First-principles data

GW (G0W0 from r2SCAN) predicts that Cs₂O₃W (P6̄2c, no. 190) has a calculated smallest direct gap of 4.933 eV. r²SCAN predicts that RaPtCl6 (R-3m) (+0.75% biaxial strain in the (0001) plane) has a calculated smallest direct gap of 1.875 eV. LDA predicts that NaHCl2 (Pnnm) has a calculated smallest direct gap of 5.186 eV. Experiment gives unstrained Y2O3 (Ia-3) a band gap of 5.6 eV (approximate value). PBEsol gives Y2O3 (Pbca) (on the lattice of In2O3) a calculated smallest direct gap of 4.718 eV. DD-RSH-CAM gives triclinic CaGe₂O₅ (at a pressure of 12 GPa) a calculated smallest direct gap of 7.088 eV. AM05 predicts that beta-MoSi₂ (uniaxial strain ∥ [112̄0]: -1%) (remark: doubtful: the gap is so narrow that the bands may be crossed or inverted) has a calculated smallest direct gap of 0.558 eV. HSE06+D3(BJ) gives C₈O₄S₂ (Pca2₁, no. 29) a calculated smallest direct gap of 2.275 eV and a hole mass (harmonic mean over directions) of 2.247 m_e. HSE06 predicts that BrClK₆O₂ (Cmmm, no. 65) has a calculated smallest direct gap of 2.241 eV. HSE06 gives SeSn₂Te (Cm, no. 8) (uniaxial strain ∥ [100]: -1%) a calculated smallest direct gap of 1.129 eV. N12-SX predicts that Ga2Al2NAs3 (P-4m2) has a calculated smallest direct gap of 1.292 eV and a median energy of the optical transitions of 5.410 eV. HSE06+D3(BJ) gives C₂H₆S₆ (P2₁/c, no. 14) a calculated smallest direct gap of 1.644 eV and a hole mass (harmonic mean over directions) of 2.603 m_e. In experiments on SiO2 (P42/mnm), the optical gap is 8.75 eV (single crystal, 290 K, optical absorption threshold). GW (G0W0 from HSE06) predicts that SiO2 (P6222) has a calculated smallest direct gap of 9.551 eV. MS2 predicts that BiMg₂O₆Sb (R3̄, no. 148) has a calculated smallest direct gap of 3.289 eV. r²SCAN gives MgPb₂SeSn₃Te₅ (Cm, no. 8) a calculated smallest direct gap of 0.893 eV. HSE06 predicts that AlCsSe₂ (C2/c, no. 15) (with the lattice vectors of CsGaSe₂) has a calculated smallest direct gap of 3.763 eV and a hole mass (harmonic mean over directions) of 1.478 m_e. DD-PBE0 gives SO2 (Aea2) (at 1 GPa) a calculated smallest direct gap of 7.312 eV. SCAN predicts that Ba₂GeO₄ (P2₁/c, no. 14) (with the lattice vectors of Sr₂GeO₄) has a calculated smallest direct gap of 5.470 eV. evGW0@r2SCAN gives C₈H₁₈N₂O₄ (C2/m, no. 12) (at a pressure of 2 GPa) a calculated smallest direct gap of 8.486 eV. mBEEF predicts that GeP2O6F2 (P-3) has a calculated smallest direct gap of 6.121 eV. HSE06 gives MgSe₄Zn₃ (P4̄3m, no. 215) a calculated smallest direct gap of 2.600 eV and a hole mass (harmonic mean over directions) of 0.340 m_e. M08-SO gives ScZn3AlO6 (R3m) (at 4.5 GPa) a calculated smallest direct gap of 6.696 eV. PBEsol predicts that Li₃PSe₄ (Pmn2₁, no. 31) ((010) in-plane biaxial strain of -1.6%) has a calculated smallest direct gap of 1.841 eV. HSE06 predicts that Na₉PTe₃ (Pm3̄m, no. 221) has a calculated smallest direct gap of 1.488 eV. DD-RSH-CAM gives Li2CdSTe (P3m1) (+4.5% biaxial strain in the (0001) plane, other dimensions held) a calculated smallest direct gap of 2.603 eV.